First-principles data

| Formula | Space group | Case | Method | Remark | Result | lab value |
|---|---|---|---|---|---|---|
| helvine (Mn4Be3Si3O12S) | - | - | r2SCAN | - | mean atomic volume 12.3 Å^3/atom | volume = 12.14 Å³/atom (diffraction) |
| chalcopyrite zinc tin arsenide | - | - | r2SCAN0 | - | polycrystalline shear modulus G 38.6 GPa; isotropic Young's modulus 97.2 GPa; polycrystalline Poisson's ratio ν 0.258; C11 101 GPa; C12 49.6 GPa; C13 49.7 GPa | Young's modulus = 98 GPa |
| Ti2AlC MAX phase | P63/mmc | - | vdW-DF2 | without LO-TO splitting | highest phonon wavenumber at q = 0 (without LO–TO splitting) 588 1/cm | - |
| alpha-CoI2 | P-3m1 | on the r2SCAN+U+rVV10 structure | r2SCAN with its own U and V | - | spin moment of cobalt 2.73 μB | - |
| HgBaS2 | Pmc21 | - | HSEsol | - | computed minimum vertical gap between the valence and conduction bands 2.01 eV | - |
| RhSn2 | I4/mcm | - | RPBE | - | lattice parameter a 6.544 Å; cell parameter along the c axis 5.804 Å | a = 6.41, c = 5.656 Å (diffraction) |
| C15 V2Ta | Fd-3m | - | rev-vdW-DF2 | - | spin moment of tantalum 0.00 μB; spin moment of vanadium 0.00 μB | - |
| infinite-layer NiLaO2 | - | - | revPBE | - | bulk modulus B 137 GPa | - |
| marshite (copper iodide) | - | at the r2SCAN+rVV10 geometry | B3LYP | - | computed minimum vertical gap between the valence and conduction bands 3.01 eV | band gap = 2.95 eV (sphalerite, 298 K, direct) |
| europium oxysulfate (Eu2O2(SO4)) | C2/c | - | r2SCAN+D3 | - | net spin moment 1.33 μB per atom | - |
| slaked lime (Ca(OH)2) | P-3m1 | - | PBEsol | - | lattice parameter a 3.559 Å | a = 3.593, c = 4.909 Å (portlandite (CdI2 type), 299 K, X-ray diffraction) |
| thallium(I) chloride (TlCl) | Pm-3m | - | AM05 | - | polycrystalline shear modulus G 9.45 GPa; isotropic Young's modulus 25.1 GPa; polycrystalline Poisson's ratio ν 0.328; C11 42.4 GPa; C12 15.2 GPa; C13 15.2 GPa | shear modulus = 9.3 GPa, Young's modulus = 25 GPa, Poisson's ratio = 0.324 (CsCl type, 298 K, Hill average from single-crystal constants, ultrasonic pulse), C11 = 40.1 GPa (single crystal), C12 = 15.3 GPa (single crystal) |
| strontium germanate (SrGeO3) | Pm-3m | - | rVV10 | - | lattice parameter a 3.876 Å | - |
| rock-salt cerium mononitride | - | - | LDA | - | enthalpy of formation -1.69 eV per atom | formation enthalpy = -326 kJ/mol (rock salt) |
| SmCrO3 | Pnma | - | rVV10 | 4f levels left out | computed energy band gap 1.54 eV | - |
| YCsTe3O8 | R-3 | - | PBE0 | - | computed minimum vertical gap between the valence and conduction bands 5.52 eV | - |